CaNb2O(P4O13)(P2O7) (C2/m): theory against experiment

Volume. In the lab it is 14.41 Å³/atom (diffraction). Calculations give 14.62 Å³/atom with r²SCAN.